| crystal | space group | case | expt. | method | remark | result |
|---|---|---|---|---|---|---|
| ordered Sn0.5Ge0.5O | - | two-dimensional (2D) nanosheet | - | DFT (LDA) | doubtful: it relaxed to a cell whose proportions differ from the given one's by over 8% | ionization energy 5.70 eV |
| TiTa3C3 | #160 | scandium incorporated on the tantalum sublattice (site 1 of 3), 1 of 12 replaced | - | DFT (LDA) | - | density of states within about 0.4 eV of the Fermi level 0.368 states/eV per atom |
| CaMg2Bi2 | #164 | neutral magnesium on the calcium site, relative to the pure elements, supercell of 30 atoms | - | DFT-PBEsol | doubtful | formation energy 1.79 eV |
| Ba2ZrSnO6 | #87 | neutral vacancy on the barium sublattice, relative to the pure elements, supercell of 30 atoms | - | PET-OMat-S (machine-learned potential) | - | formation energy 8.42 eV |
| ordered Sn0.25Si0.75C | #156 | - | - | DFT-PBEsol | - | lattice constant a 3.197 Å; lattice constant c 10.55 Å |
| GeBiSbTe4 | Pm | sheet, 1 layer | bulk GeBiSbTe4 (trigonal, R-3m): band gap 0.2 eV | HSE06@PBE | - | calculated smallest direct gap 0.931 eV |
| Ta2NbC3 | #164 | nitrogen incorporated on the carbon sublattice (next to 3 Nb and 3 Ta), 1 of 12 replaced | - | DFT-PBEsol | doubtful: the k-mesh, or the interpolation on it, may be too coarse | density of states within about 0.4 eV of the Fermi level 0.307 states/eV per atom |
| L10 FePt | #123 | - | net moment 1.7 μB/atom | WC | - | net magnetic moment 1.59 μB/atom |
| CdZn2SSe2 (010) surface | #8 | d_slab = 4.1 Å | - | HSE06@PBE | - | calculated smallest direct gap 3.235 eV |
| RuCoAl4 (11-20) surface | #166 | d_slab = 6.1 Å | - | MS2 | - | calculated band gap 0.00 eV |
| LiRh | #187 | neutral lithium interstitial, supercell of 36 atoms | - | TPSS | - | density of states within about 0.4 eV of the Fermi level 0.617 states/eV per atom |
| t-HfO2 (101) surface | - | d_slab = 11.9 Å | bulk HfO2 (phase not stated): band gap 6.0 eV | DFT-PBE | - | calculated band gap 4.13 eV |
| ordered Cd0.25Hg0.25Zn0.5S | #156 | neutral cadmium on the mercury site, relative to the pure elements, supercell of 32 atoms | - | DFT (r2SCAN) | doubtful: it includes the strain energy of another functional's geometry | formation energy -1.24 eV |
| Ge2BiSbTe5 | #8 | - | - | DFT-PBEsol | - | lowest optical phonon at the zone centre (negative if imaginary) -42.65 cm⁻¹ |
| ordered Hf0.5Zr0.5O2 | #50 | - | - | DFT-PBEsol | - | calculated band gap 4.19 eV |
| ordered W0.25Mo0.75SSe | #156 | neutral vacancy on the sulfur sublattice (site 2 of 4), relative to the pure elements, supercell of 36 atoms | - | PBE+D3(BJ) | - | formation energy 3.41 eV |
| NiTe2 | #205 | cobalt incorporated on the nickel sublattice, 1 of 8 replaced | - | DFT-PBE | doubtful: it includes the strain energy of another functional's geometry | substitution energy 0.21 eV |
| TaGaAs | C2 | (001) surface, 11.3 Å film | - | DFT (LDA) | doubtful: it includes the strain energy of another functional's geometry | surface energy 1.93 J/m2 |
| BC2N | P2221 | P substituting for N, under -0.8% of biaxial strain in the (010) plane, 1 in 8 | - | optB88-vdW | doubtful: it includes the strain energy of another functional's geometry | substitution energy 4.40 eV |
| ScTaO4 | #7 | fluorine incorporated on the oxygen sublattice (site 4 of 4), x_F = 6.25% | - | DFT (LDA) | - | calculated widest gap near the Fermi level 2.912 eV; calculated gap between filled and empty levels 0.000 eV |
| IrCoCu2Al4 | #99 | germanium incorporated on the aluminum sublattice (next to 4 Cu and 4 Ir), x_Ge = 25% | - | DFT-PBEsol | - | lattice constant a 2.904 Å; lattice constant c 12.33 Å; mean distance from the doped site to its 8 nearest neighbours 2.672 Å; change in volume per atom 3.007 % |
| 6H-CdI2 | #156 | selenium incorporated on the iodine sublattice (site 3 of 6), x_Se = 16.7% | - | PBE+D3(BJ) | - | net spin moment of the cell 1 μB; largest spin moment on one atom 0.432 μB |
| Ti3CN2 (10-10) surface | #164 | d_slab = 7.8 Å | - | PET-MAD-S 1.6 (machine-learned potential) | - | surface energy 3.44 J/m2 |
| Cu8O2SeS | F-43m | - | - | DFT-PBE | - | mean electron effective mass 0.53 m_e |
| α-TiBr3 | - | two-dimensional (2D) nanosheet, 1L | - | DFT (r2SCAN) | - | electron affinity 4.97 eV |
| HfC | - | (110) film, about 10 Å thick, with N for the outermost C | - | DFT (LDA) | - | work function 3.30 eV |
| InGa3Se3S | P3m1 | neutral Se-on-In antisite, 32-atom cell | - | PBE+D3(BJ) | - | mean outward shift of the defect site's first shell of neighbours 0.116 Å; largest shift of a host atom 0.981 Å |
| FePd | #194 | - | FePd (P4/mmm): ordered moment 2.9 μB (for Fe, neutron diffraction) | DFT (r2SCAN) | - | density of states within about 0.4 eV of the Fermi level 0.857 states/eV per atom; spin polarisation near the Fermi level -69.13 %; largest spin moment on one atom 3.134 μB |
| cubic ScN (001) surface | - | d_slab = 9.0 Å | - | PW91 | - | electron affinity 3.20 eV |
| HfZrSe4 | C2/m | sheet, 2 layers | - | rev-vdW-DF2 | - | ionization energy 5.67 eV |
| AlB3P4 | #215 | - | - | DFT (LDA) | doubtful | mean electronic relative permittivity 9.991; long-wavelength refractive index (mean over directions) 3.161 |
| delta-TiH2 (111) surface | - | d_slab = 7.7 Å | - | DFT-PBE | - | density of states within about 0.2 eV of the Fermi level 0.762 states/eV per atom |